PBE predicts that monoclinic BiSb3Se2Te4 (#8) (remark: doubtful) has a hole mass (harmonic mean over directions) of 0.348 m_e.

PW91 gives neutral antisite Fe on the Ni sublattice (Fe_Ni) in orthorhombic Fe7Ni (#65) (32-atom cell, Ni-rich) (remark: doubtful: it includes the strain energy of another functional's geometry) a formation energy of -0.27 eV.

revPBE predicts that Al3InAs4 (P-43m) (remark: doubtful: it includes the strain energy of another functional's geometry) has a formation energy of -0.42 eV/atom.

PBE gives the (11-20) CuPt-ordered In0.5Ga0.5As surface (4.2 Å film) an electron affinity of 3.54 eV.

PBE predicts that the (001) surface of NiCu2 (I4/mmm) (5.3 Å film) (remark: doubtful: it includes the strain energy of another functional's geometry) has a surface energy of 1.48 J/m2.

SevenNet-l3i5+D3(BJ) (machine-learned potential) predicts that Mg7ZnS6SeTe (Cm) has a formation energy of -1.28 eV/atom.

r2SCAN predicts that a neutral O interstitial in AlB2-type TiB2 (P6/mmm) (24-atom cell) has a density of states within about 0.4 eV of the Fermi level of 0.176 states/eV per atom.

PBE predicts that cubic ordered AlAs0.75P0.25 (#221) has a bulk modulus of 86 GPa.

r2SCAN gives the (11-20) surface of ZnHgSeTe (R3m) (4.3 Å film) a computed band gap of 2.12 eV.

r2SCAN gives a (11-20) slab of AuPdSn2 (about 8 Å thick) a work function of 4.47 eV.

PBEsol predicts that orthorhombic BaCaTiNbO6 (#47) (remark: doubtful: the cell and its end members may not have kept one structure) has an energy of mixing from Ba2TiNbO6 and Ca2TiNbO6 in the P4/mmm structure of 6.455 meV/atom.

BLYP predicts that the (110) B1 aluminum nitride surface (21.5 Å film) has an electron affinity of 2.93 eV. Experimentally, AlN (P63mc) has an electron affinity of 1.9 eV.

MACE-MPA-0 (machine-learned potential) predicts that rhombohedral Ti2CO (#166) has a bulk modulus of 213 GPa.

PBE0@PBE predicts that the (10-11) surface of BaCd2P2 (P-3m1) (6.9 Å film) has a computed band gap of 2.33 eV. Experiment gives bulk BaCd2P2 (P-3m1) a band gap of 1.46 eV (powder, photoluminescence).

PET-OMat-S+D3(BJ) (machine-learned potential) gives CdAs2 (I4122) a bulk modulus of 41 GPa.

PBE predicts that LiPbN (P42/mmc) has a bulk modulus of 59 GPa.